crystal & space group & case & functional & remark & result & measured \\
\hline
Ta2NiS4 & P-3m1 & - & r2SCAN+rVV10 & - & slope of ln(magnetic moment) vs. ln(volume) 0.54; bulk modulus 61.9 GPa & - \\
tetragonal Rh4Er5Ge10 & P4/mbm & - & r2SCAN & 4f levels left out & theoretical band gap 0.00 eV & - \\
Na2Pd(NO3)4 & P21/c & - & r2SCAN & - & mean atomic volume 13.0 A^3/atom & volume 13.06 Å³/atom (diffraction) \\
TlCu2AsCl6 & R-3 & - & r2SCAN+SOC & - & r2SCAN gap with SOC 1.82 eV & - \\
tetragonal SnAu5Si & P4/mmm & - & r2SCAN & - & unscreened Drude plasma frequency ħω_p 6.52 eV; lowest of the three principal unscreened plasma energies 5.49 eV; energy of the lowest plasmon mode 11.34 eV; −Re(ε)/Im(ε) at a wavelength of 633 nm 0.68; fraction of incident sunlight absorbed by an opaque specimen 29 %; VLT (10 nm film) 22 % & - \\
tetragonal Ir3Nd5 & P4/ncc & - & r2SCAN & 4f levels left out & theoretical E_gap with SO coupling 0.00 eV & - \\
hexagonal Ga3IrY3Si2 & P-62m & iridium-193 Mössbauer spectra & r2SCAN & - & δ_IS (Ir, rel. to Ir metal) 0.30 mm/s & - \\
tetragonal Al2Ga2La & P4/nmm & - & r2SCAN & - & ħω_p 4.41 eV; root-mean-square Fermi velocity 6.36 ×10⁵ m/s; ρλ 17.8 ×10⁻¹⁶ Ω m²; minimum plasma energy ħω_p 3.95 eV; highest plasma frequency ω_p in any direction 4.62 eV; ρ_0λ along the best axis 17.1 ×10⁻¹⁶ Ω m² & - \\
monoclinic RuFeSb4 & P2/m & - & r2SCAN & - & EFG V_zz (Fe) -7.96 ×10²¹ V/m²; quadrupole asymmetry parameter for iron 0.55; EFG V_zz (Ru) 13.1 ×10²¹ V/m²; quadrupole asymmetry parameter for ruthenium 0.76; Ru quadrupolar coupling constant C_Q (absolute value) 145 MHz; highest ν_NQR(Ru) 39.9 MHz & - \\
Ba2InO4 & I4/mmm & - & r2SCAN & - & In local moment 0.04 Bohr magnetons & - \\
triclinic Ga2Au6Cu3 & P-1 & - & r2SCAN & - & copper 3d occupation number per atom 9.8; centre of gravity of the occupied Cu 3d states with respect to the Fermi energy -2.83 eV; gold 5d occupation number per atom 9.7; centre of gravity of the occupied Au 5d states with respect to the Fermi energy -4.86 eV; gallium 4s occupation number per atom 1.4; centre of gravity of the occupied Ga 4s states with respect to the Fermi energy -6.95 eV & - \\
orthorhombic HfLiRbSe3 & Cmcm & - & r2SCAN+rVV10 & - & energy separation between the two highest valence bands 0.10 eV & - \\